rVV10 gives rhombohedral HfSn₂Se₆ (space group R3̄, rhombohedral) a density of states within about 0.4 eV of the Fermi level of 0.374 states/eV per atom.

PBEsol gives tetragonal SrFe₂P₂ (space group I4/mmm, tetragonal) a density of states within about 0.4 eV of the Fermi level of 0.563 states/eV per atom, a shear modulus (Hill average) of 64.42 GPa, a Young's modulus (Hill average) of 158.3 GPa, an elastic constant C11 of 241.1 GPa, an elastic constant C12 of 73.00 GPa and an elastic constant C13 of 66.33 GPa.

HSE12s gives tetragonal TiVC (space group I4̄2d, tetragonal) a density of states within about 0.4 eV of the Fermi level of 0.387 states/eV per atom.

optB88-vdW gives W2Ti4C5Si (space group P3m1) a density of states within about 0.4 eV of the Fermi level of 0.533 states/eV per atom.

r2SCAN-L gives Ti3AsN2 (space group P63/mmc) (on the lattice of Ti3AuN2) (remark: doubtful: the average over energy may be far from the value at the Fermi level itself, and can even change the other way) a density of states within about 0.4 eV of the Fermi level of 0.651 states/eV per atom.

PBEsol gives trigonal VWP₂ (space group P3̄m1, trigonal) a density of states within about 0.4 eV of the Fermi level of 0.423 states/eV per atom.

rVV10 predicts that monoclinic WTeSe₄ (space group P2/m, monoclinic) has a density of states within about 0.4 eV of the Fermi level of 0.543 states/eV per atom and a highest zone-centre vibration of the computed cell of 210.1 cm⁻¹.

optPBE-vdW predicts that Ti5TaAl2C4 (space group P-3m1) has a density of states within about 0.4 eV of the Fermi level of 0.357 states/eV per atom.

AM05 predicts that tetragonal Ba₁₀CaLa (space group I4/mmm, tetragonal) has a density of states within about 0.4 eV of the Fermi level of 1.205 states/eV per atom.

HSE06 gives monoclinic Cd₃In₂GaBi₃S₃ (space group Cm, monoclinic) a density of states within about 0.4 eV of the Fermi level of 0.049 states/eV per atom.

SCAN predicts that orthorhombic TiAl (space group Cmcm, orthorhombic) has a density of states within about 0.4 eV of the Fermi level of 0.782 states/eV per atom.

HSE06 gives Ti3W2Al (space group P4/mmm) a density of states within about 0.4 eV of the Fermi level of 0.704 states/eV per atom and a highest zone-centre vibration of the computed cell of 335.0 cm⁻¹.

PBEsol+SOC gives tetragonal ordered FeNi₂Mg₀.₅Hg₀.₅N (space group I4/mmm, tetragonal) a density of states within about 0.4 eV of the Fermi level of 0.896 states/eV per atom, a largest spin moment on one atom of 2.072 μB and a largest orbital moment on one atom, in size of 0.089 μB.

PBEsol predicts that tetragonal TiIrPt₂ (space group P4/mmm, tetragonal) has a density of states within about 0.4 eV of the Fermi level of 0.499 states/eV per atom.

LDA predicts that AlB2-type MgB₂ has a density of states within about 0.4 eV of the Fermi level of 0.226 states/eV per atom.

r²SCAN predicts that monoclinic PtCoCuAl₂ (space group Cm, monoclinic) has a density of states within about 0.4 eV of the Fermi level of 0.646 states/eV per atom and a highest zone-centre vibration of the computed cell of 406.8 cm⁻¹.

GFN1-xTB (tight binding) predicts that trigonal ZrSnPt₃Se₁₀ (space group P3m1, trigonal) (pressure: 1.5 GPa) (remark: doubtful: it relaxed to a cell whose proportions differ from the given one's by over 8%) has a density of states within about 0.4 eV of the Fermi level of 0.541 states/eV per atom.

SOGGA gives monoclinic ordered Ca₂Mg₀.₅Cd₀.₅Pd₂ (space group C2/m, monoclinic) a density of states within about 0.4 eV of the Fermi level of 0.427 states/eV per atom.

PBEsol gives Sr2Mg2Au2SiGe3 (space group C2) a density of states within about 0.4 eV of the Fermi level of 0.237 states/eV per atom, a shear modulus (Hill average) of 40.54 GPa, a Young's modulus (Hill average) of 101.4 GPa, a highest zone-centre vibration of the computed cell of 350.3 cm⁻¹, an energy of mixing from SrMgAuSi2 and SrMgAuGe2 in the I-4m2 structure of -1.142 meV/atom and a Poisson's ratio (Hill average) of 0.251.

r²SCAN predicts that monoclinic ordered Hf₂Ta₀.₅Nb₀.₅C₃ (space group C2/m, monoclinic) has a density of states within about 0.4 eV of the Fermi level of 0.229 states/eV per atom.

PBEsol predicts that tetragonal Rh₆CuNiAl₄ (space group I4/mmm, tetragonal) (under biaxial strain of -0.75% in the (100) plane) has a density of states within about 0.4 eV of the Fermi level of 0.701 states/eV per atom, a spin polarisation near the Fermi level of -25.68 %, a largest spin moment on one atom of 0.897 μB, an energy relative to the unstrained cell of 1.925 meV/atom and a mean in-plane stress, positive in tension of -3.207 GPa.

rev-vdW-DF2 gives bcc W a density of states within about 0.4 eV of the Fermi level of 0.494 states/eV per atom, a Drude plasma energy (mean over directions) of 7.747 eV and a resistivity times mean free path, ρλ (mean over directions) of 8.035 10⁻¹⁶ Ω m². Experimentally, it has a plasma energy of 6.4 eV. Experimentally, W (Im-3m) has a product of resistivity and mean free path of 10.1 10⁻¹⁶ Ω m² (film, by Fuchs' model, Fuchs-Sondheimer fit of resistivity against thickness).

r²SCAN predicts that monoclinic ordered AgSe₀.₂₅S₀.₇₅ (space group Pm, monoclinic) has a density of states within about 0.4 eV of the Fermi level of 0.356 states/eV per atom and a highest zone-centre vibration of the computed cell of 293.5 cm⁻¹.

BEEF-vdW gives monoclinic Ta₆C₅ (space group C2/m, monoclinic) (under biaxial strain of +2% in the (001) plane) a density of states within about 0.4 eV of the Fermi level of 0.332 states/eV per atom, an energy relative to the unstrained cell of 14.71 meV/atom and a mean in-plane stress, positive in tension of 9.515 GPa.

r2SCAN+D3(BJ) gives Nb3MoS8 (space group R3m) a density of states within about 0.4 eV of the Fermi level of 0.592 states/eV per atom.

HSE06 gives BaLuPd2P2 (space group C2/m) a density of states within about 0.4 eV of the Fermi level of 0.211 states/eV per atom.

HSE06 gives orthorhombic Gd₃Pd₂Rh₄In₃ (space group Imm2, orthorhombic) a density of states within about 0.4 eV of the Fermi level of 0.446 states/eV per atom, a spin polarisation near the Fermi level of 3.90 % and a largest spin moment on one atom of 7.109 μB.

r²SCAN gives tetragonal TiGaN₂ (space group P4/mmm, tetragonal) a density of states within about 0.4 eV of the Fermi level of 0.350 states/eV per atom, a shear modulus (Hill average) of 142.1 GPa, a Young's modulus (Hill average) of 356.4 GPa, a highest zone-centre vibration of the computed cell of 592.0 cm⁻¹, a Poisson's ratio (Hill average) of 0.254 and a longitudinal speed of sound in a polycrystal of 8.321 km/s.

LDA gives tetragonal BaCuSn₃ (space group I4mm, tetragonal) a density of states within about 0.4 eV of the Fermi level of 0.318 states/eV per atom.

MS1 gives L12 TiPd₃ a density of states within about 0.4 eV of the Fermi level of 0.635 states/eV per atom.

rVV10 gives trigonal ordered TiMoS₂.₅Se₁.₅ (space group P3m1, trigonal) (under +1.12% shear between [112̄0] and [11̄00]) a density of states within about 0.4 eV of the Fermi level of 0.308 states/eV per atom, an energy relative to the unstrained cell of 0.394 meV/atom and a shear stress of 0.572 GPa.

HSE03 predicts that orthorhombic ScCoIr₂B₂ (space group Cccm, orthorhombic) (under biaxial strain of +2% in the (010) plane) has a density of states within about 0.4 eV of the Fermi level of 0.294 states/eV per atom, an energy relative to the unstrained cell of 13.91 meV/atom and a mean in-plane stress, positive in tension of 9.078 GPa.